At the PBE level, monoclinic BeBO$_{2}$F (space group P2$_{1}$, #4) shows a ΔE$_{f}$ of -2.7 eV atom⁻¹.
At the r²SCAN+rVV10 level, rhombohedral Tl$_{3}$WO$_{3}$F$_{3}$ (space group R$\bar{3}$, #148) shows a density ρ of 8.40 g/cm^3, a formation energy with respect to competing phases of 9 meV/atom and a crystal binding energy relative to isolated atoms of 4.75 eV atom⁻¹.
At the diffusion Monte Carlo on cohesion (with LDA's fixed nodes, against r²SCAN+rVV10) level, β-Li$_{3}$Sb shows a DMC correction to the cohesive energy of -0.07 eV atom⁻¹.
At the PBE level, Ta3W2Si3C (space group P63/mcm) shows a magnetization M of 0.0 μB per atom.
According to HSE06, monoclinic RbAl(SeO$_{4}$)$_{2}$ (space group C2/m, #12) has a theoretical VBM–CBM gap of 5.7 eV.
At the r²SCAN+rVV10 level, CaBr4 (space group R-3m) shows an atomic volume of 37 Å3/atom.
At the HSE06 level, hexagonal CsPbF$_{3}$ (space group P6$_{3}$/mmc, #194) shows a magnetization M of 0.0 μB per atom.
At the HSE06 level, orthorhombic SnCl$_{2}$F$_{2}$ (space group Cmce, #64) shows a theoretical direct band gap of 4.00 eV.
At the r2SCAN level, orthorhombic CaNiAl$_{2}$ (space group Cmcm, #63) (element: H) shows an average binding energy E$_{b}$ of the hydrogen filling the structure of 0.34 eV.
At the PET-MAD level, beta-LiGaO$_{2}$ (temperature: 1600) shows a mean α$_{L}$ (300–1600 K) from uMLIP molecular dynamics of 16.8 ppm/K and a largest minus smallest linear CTE along the crystallographic axes (300 to 1600 K, molecular dynamics with a foundation potential) of 12.3 ppm/K.
According to r²SCAN0, rhombohedral Cs$_{2}$CaMgF$_{6}$ (space group R$\bar{3}$m, #166) has a theoretical VBM–CBM gap of 10.6 eV.
At the r²SCAN+rVV10 level, Lu$_{2}$MgS$_{4}$ thiospinel shows a density ρ of 5.14 g/cm^3, a formation energy with respect to competing phases of -6 meV/atom and a crystal binding energy relative to isolated atoms of 5.49 eV atom⁻¹.
According to r2SCAN, trigonal Rb$_{4}$Sr(O$_{2}$)$_{3}$ (space group P3, #143) has a density ρ of 4.21 g/cm^3 and a crystal binding energy relative to isolated atoms of 3.28 eV atom⁻¹.
According to r²SCAN+rVV10, monoclinic AuGaSe$_{2}$ (space group Cc, #9) has a density ρ of 7.41 g/cm^3, a formation energy with respect to competing phases of 43 meV/atom and a crystal binding energy relative to isolated atoms of 3.47 eV atom⁻¹.
At the PBE level, Ba3FeO5 (space group I4/mcm) shows a largest atomic magnetic moment of 2.64 μ_B, a volume magnetization μ$_{0M}$ of 0.00 T, a magnitude of the spin polarization at the Fermi level of 0.0 % and a magnetic energy difference ΔE = E$_{other}$ − E$_{FM}$ (lowest-energy other order) of -5 meV per magnetic atom.
According to r2SCAN, Cs2CuSb (space group Cmcm) has a magnetization M of 0.0 μB per atom.
At the PBEsol, Reuss's bound at 300 K level, monoclinic RbLuF$_{4}$ (space group P2$_{1}$/m, #11) shows a B$_{R}$ (300 K, PBEsol) of 62.3 GPa.
At the r2SCAN level, Mo2CrB6 (space group P6/mmm) shows a ΔE$_{f}$ of -0.3 eV atom⁻¹.
According to HSE06, orthorhombic Li$_{2}$SiSe$_{3}$ (space group Cmc2$_{1}$, #36) has a theoretical direct band gap of 3.47 eV.
According to HSE06, monoclinic Th(SeO$_{3}$)$_{2}$ (space group C2/m, #12) has a theoretical direct band gap of 6.15 eV.
Measurements on Cs2NbF6 (P-3m1) find a volume of 19.50 Å³/atom (293 K, diffraction). At the r2SCAN level, monoclinic Cs$_{2}$NbF$_{6}$ (space group C2/m, #12) shows an atomic volume of 19 Å3/atom.
According to vdW-DF3-opt2, rhombohedral LiDyS$_{2}$ (space group R$\bar{3}$m, #166) has a ΔE$_{f}$ of -1.9 eV atom⁻¹.
At the HSE06 level, monoclinic LiAgPb$_{2}$F$_{6}$ (space group P2$_{1}$/c, #14) shows a theoretical direct band gap of 4.98 eV.
According to PBE, orthorhombic AgCl$_{2}$ (space group Pbca, #61) has a magnetization M of 0.0 μB per atom.